First-principles data

Fe6Ga2Al [C2/m], (100) surface, 5.9 Å film | DFT (PBEsol) | surface energy: 2.17 J/m²
ZrSnS4 [P21] | GW (G0W0 from r²SCAN) | computed widest gap near the Fermi level: 1.558 eV | computed gap between filled and empty levels: 1.558 eV
Ge₃Sr [I4/mmm] | HSE06 hybrid DFT | density of states within about 0.4 eV of the Fermi level: 0.330 states/eV per atom
Ca₂Pb₄S₂Se₃Te [Pmm2] | r2SCAN meta-GGA | volume: 28.6 Å³ per atom
Cu₂LiSe₄Ta [P4̄2m], arsenic substituting for selenium (AsSe), 1/16 substitution | mBEEF | net spin moment of the cell: 1 μB | largest spin moment on one atom: 0.209 μB
C₂NbTa [P31m], neutral tantalum vacancy defect (VTa) (3-fold site), 36-atom supercell, elemental reference states | r2SCAN meta-GGA | formation energy: 2.64 eV
Ga₃Rh₂Sr₂ [C2/m], ruthenium substituting for rhodium (RuRh), 1/8 substitution | GAM (remark: doubtful: it includes the strain energy of another functional's geometry) | substitution energy: 1.16 eV
Ir₄Ni₅ [I4/mmm], (110) surface plane, film thickness 11.0 Å | r²SCAN+rVV10 | density of states within about 0.2 eV of the Fermi level: 1.541 states/eV per atom
Y3Pt4Ge4 [C2/m], neutral Ge vacancy (3-fold site), 33-atom cell, from the pure elements | vdW-DF2 (remark: doubtful: it includes the strain energy of another functional's geometry) | formation energy: 0.90 eV
ScTe [P4/nmm], neutral tellurium vacancy defect (VTe), cell size N_atoms = 32 | HISS | density of states within about 0.4 eV of the Fermi level: 0.484 states/eV per atom
CsRbZn2P2 [P-3m1], (11-20) surface, 6.1 Å film | HLE16 | electron affinity: 2.26 eV
Se₆Sn₂Zr [P3̄1m], sheet, 1 layer thick | HSE06+D3 | cleavage energy: 0.21 J/m²
Mg2AsP7 [P1] | evGW0@r²SCAN | computed band gap: 1.22 eV
Be3Mn4Si3O12Se [P-43n] | r2SCAN meta-GGA (remark: not the ground state) | shear modulus (Hill average): 46.09 GPa | Young's modulus (Hill average): 123.0 GPa | elastic constant C11: 173.0 GPa | elastic constant C12: 100.0 GPa | elastic constant C44: 53.88 GPa | largest spin moment on one atom: 4.273 μB
Cu₂HfS₂Se [C2/m] | HSE06 hybrid DFT | shortest distance between two atoms: 2.285 Å
Cu₄Pt [I4/m], (001) surface plane, film thickness 5.5 Å | HSE06 hybrid DFT (remark: doubtful: it includes the strain energy of another functional's geometry) | surface energy: 1.52 J/m²
V4MoIr5 [P4/mmm] | HSE06 hybrid DFT | density of states within about 0.2 eV of the Fermi level: 0.719 states/eV per atom
GaLa₂Si₅ [Amm2] | optB88-vdW | density of states within about 0.4 eV of the Fermi level: 0.421 states/eV per atom
S₆SnZr₂ [P3̄m1], neutral interstitial tin (Snᵢ), 36-atom supercell, elemental reference states | PET-OMat-S+D3(BJ) (machine-learned potential) | formation energy: 0.55 eV
GeSi₁₄Sn [Cm], neutral interstitial copper atom (Cuᵢ), 48-atom supercell, elemental reference states | HSE06 hybrid DFT (remark: doubtful: it includes the strain energy of another functional's geometry) | formation energy: 1.59 eV
TeTl₂ [P3̄m1] | PET-OMAD-S (machine-learned potential) | volume: 33.5 Å³ per atom; vs observed: TeTl2 (C2/c): volume = 32.68 Å³/atom (293 K, diffraction)
Cu2SiSeTe2 [Cmc21], (110) surface, 12.1 Å film | LAK | electron affinity: 4.52 eV
Pd₂SiY [Pnma], (100) surface plane, film thickness 3.6 Å | MACE-MPA-0 (machine-learned potential) | surface energy: 1.50 J/m²
GaSiSr [P6̄m2], (112̄0) surface plane, film thickness 16.6 Å | HSE06 hybrid DFT (remark: doubtful: it includes the strain energy of another functional's geometry) | surface energy: 0.79 J/m²
Cr₇Mo₆ [R3̄m], (101̄1) surface plane, film thickness 12.3 Å | HISS | computed band gap: 0.00 eV
GeMgMn [P4/nmm] | DFT-LDA | magnetic moment: 0.57 μB per atom
Mo₃Ta [P4/mmm], vanadium substituting for molybdenum (site 1 of 4), 1/24 substitution | PET-OMat-S (machine-learned potential) | substitution energy: 0.33 eV
AlCrHfRu [F4̄3m], (110) surface plane, film thickness 19.8 Å | AM05 | work function: 4.05 eV
Au₂BiSr₂ [Cmmm], (110) surface plane, film thickness 9.0 Å | HSE06 hybrid DFT (remark: doubtful) | work function: 2.54 eV
Ni₂Si₂Sr [I4/mmm] | MS1 | density of states within about 0.4 eV of the Fermi level: 0.571 states/eV per atom
Fe3Ni4Ga [Fmmm] | DFT (PBEsol) | density of states within about 0.4 eV of the Fermi level: 0.835 states/eV per atom | spin polarisation near the Fermi level: -44.48 % | largest spin moment on one atom: 2.551 μB
Cu₃Sr₃Zn₈ [Immm] | MS0 | density of states within about 0.4 eV of the Fermi level: 0.429 states/eV per atom